DFT results

FeCoAs2 (Pmn21), +2.4% biaxial strain in the (001) plane
functional: DFT (PBE)
remark: doubtful
N(E) within ~0.2 eV of EF: 0.392 states/eV per atom

LiInPCl (R3m), at 2 GPa
functional: PBE+D3(BJ)
computed E_gap: 0.68 eV

B13P2 (R-3m), at 8 GPa
functional: r2SCAN meta-GGA
N(E) within ~0.4 eV of EF: 0.186 states/eV per atom

graphite (C) (P6₃/mmc, hexagonal), (0001) plane strained biaxially by -1%
functional: GFN1-xTB (tight binding)
remark: without LO-TO splitting
maximum zone-center phonon frequency (no LO-TO splitting): 1569 cm⁻¹
experimental value: unstrained C (graphite, P63/mmc): highest zone-centre phonon = 1587 cm⁻¹ (single crystal, E1u mode, infrared-active)

rhombohedral Y₃LuO₆ (R3, rhombohedral)
functional: DFT (PBE)
formation enthalpy: -3.53 eV/atom

cubic Ca₂SrIrO₆ (Fm3̄m, cubic)
functional: MACE-MPA-0 (machine-learned potential)
V/N: 15.2 Å³/atom

LuAl3O6 (R3)
functional: MACE-MPA-0+D3(BJ) (machine-learned potential)
bulk modulus B: 199 GPa

LuAu2In (Fm-3m)
functional: DFT (PBE)
formation enthalpy: -0.71 eV/atom

cubic ordered Ba₀.₅Sr₀.₅TiO₃ (Fm3̄m, cubic)
functional: DFT (PBEsol)
remark: doubtful
formation enthalpy: -3.20 eV/atom

orthorhombic InCu₃O₂ (Pmma, orthorhombic)
functional: DFT (PBEsol)
remark: doubtful: the average over energy may be far from the value at the Fermi level itself, and can even change the other way
N(E) within ~0.4 eV of EF: 0.161 states/eV per atom

orthorhombic CdAgPO₄ (Cmcm, orthorhombic), (001) plane strained biaxially by -1.5%
functional: PET-OMAD-S (machine-learned potential)
V/N: 12.2 Å³/atom

monoclinic Mg₅SnO₆ (C2/m, monoclinic)
functional: SevenNet-0 (machine-learned potential)
bulk modulus B: 135 GPa

orthorhombic Ti₂HfCN₂ (Immm, orthorhombic), (100) plane strained biaxially by -0.8%
functional: DFT (PBEsol)
first-shell N bond distance (max.): 2.188 Å
lattice strain Δd/d0 of the (100) planes: 0.457 %

Pb2HfSnO6 (P4mm)
functional: RPBE
remark: doubtful: it includes the strain energy of another functional's geometry
formation enthalpy: -1.89 eV/atom

wurtzite BeSe
functional: DFT (PBE)
polycrystalline shear modulus in the Voigt-Reuss-Hill approximation: 52.26 GPa
modulus of elasticity (Hill average): 127.4 GPa
C11: 150.6 GPa
C12: 44.03 GPa
C13: 29.20 GPa

NbSe₂, sheet, -1.2% equibiaxial in-plane strain
functional: SevenNet-0 (machine-learned potential)
remark: without LO-TO splitting
maximum zone-center phonon frequency (no LO-TO splitting): 274 cm⁻¹

orthorhombic ordered GaP₀.₅As₀.₅ (Pmn2₁, orthorhombic), (001) plane strained biaxially by -2%
functional: GFN1-xTB (tight binding)
strain energy per atom: 5.882 meV per atom
average in-plane stress (σxx + σyy)/2 (tensile > 0): -2.073 GPa

NbMoTiVO8 (Cm)
functional: DFT-LDA
remark: doubtful
maximum spin magnetic moment on a single atom: 0.808 Bohr magnetons

trigonal ordered CdS₀.₅Se₀.₅ (P3m1, trigonal), (112̄0) plane strained biaxially by -1.5%
functional: DFT (PBEsol)
strain energy per atom: 2.986 meV per atom
average in-plane stress (σxx + σyy)/2 (tensile > 0): -1.062 GPa

orthorhombic ordered Sn₀.₅Ge₀.₅S₀.₅Se₀.₅ (Pmc2₁, orthorhombic), (001) plane strained biaxially by +2%
functional: optB88-vdW
V/N: 26.9 Å³/atom

rhombohedral Si₅C₃Ge₂ (R3m, rhombohedral), [0001], [11̄00] shear strain component = +1.12%
functional: DFT (PBEsol)
average nearest-neighbor distance ⟨dNN⟩: 1.991 Å
d_min(Ge–first shell): 2.301 Å
first-shell Ge bond distance (max.): 2.402 Å

orthorhombic MnFe₂Co (Pmmm, orthorhombic), uniaxial strain ∥ [100]: -1.5%
functional: DFT (PBE)
N(E) within ~0.2 eV of EF: 0.940 states/eV per atom
mean magnitude of the group velocity on the Fermi surface: 2.630 10⁵ m/s
spin polarization P close to the Fermi level: 54.33 %
maximum spin magnetic moment on a single atom: 2.496 Bohr magnetons
strain energy per atom: 1.283 meV per atom
longitudinal stress in uniaxial tension (+) or compression (−): -2.570 GPa

tetragonal ZrS₂ (P4₂/nmc, tetragonal)
functional: r2SCAN meta-GGA
V/N: 20.8 Å³/atom

orthorhombic Rb₃NaV₂O₇ (C222₁, orthorhombic)
functional: r2SCAN meta-GGA
net magnetization: 0.00 μ_B/atom

Ag3Cu3Sb2 (Pmm2)
functional: DFT-LDA
formation enthalpy: 0.12 eV/atom

orthorhombic RuCoNi₂Si₈ (Cmmm, orthorhombic), (001) plane strained biaxially by +1.5%
functional: r2SCAN meta-GGA
N(E) within ~0.4 eV of EF: 0.243 states/eV per atom
strain energy per atom: 5.394 meV per atom
average in-plane stress (σxx + σyy)/2 (tensile > 0): 4.303 GPa

tetragonal NaMn₂InSe₄ (I4̄2m, tetragonal)
functional: PBE+U
V/N: 29.1 Å³/atom

Sr2TiNbO6 (P4/mmm)
functional: SevenNet-l3i5 (machine-learned potential)
polycrystalline shear modulus in the Voigt-Reuss-Hill approximation: 79.55 GPa
modulus of elasticity (Hill average): 205.5 GPa
C11: 264.8 GPa
C12: 129.3 GPa
C13: 97.01 GPa
C33: 303.6 GPa

tetragonal Al₄NPAs₂ (I4̄, tetragonal)
functional: PBE+D4
harmonic average of the effective mass of holes over crystal directions: 1.051 mₑ

tetragonal ordered Ta₀.₅Nb₀.₅C (P4/mmm, tetragonal), uniaxial strain ∥ [110]: -0.75%
functional: PET-OMat-S (machine-learned potential)
strain energy per atom: 1.151 meV per atom
longitudinal stress in uniaxial tension (+) or compression (−): -4.416 GPa

rock-salt YSe (Fm-3m)
functional: DFT (PBE)
a-axis length: 5.771 Å
mass per unit volume: 5.802 g/cm^3
average nearest-neighbor distance ⟨dNN⟩: 2.885 Å
experimental value: a = 5.75 Å (diffraction)

θ-TaN (P6̄m2, hexagonal)
functional: r2SCAN meta-GGA
V/N: 10.8 Å³/atom
experimental value: volume = 10.78 Å³/atom (diffraction)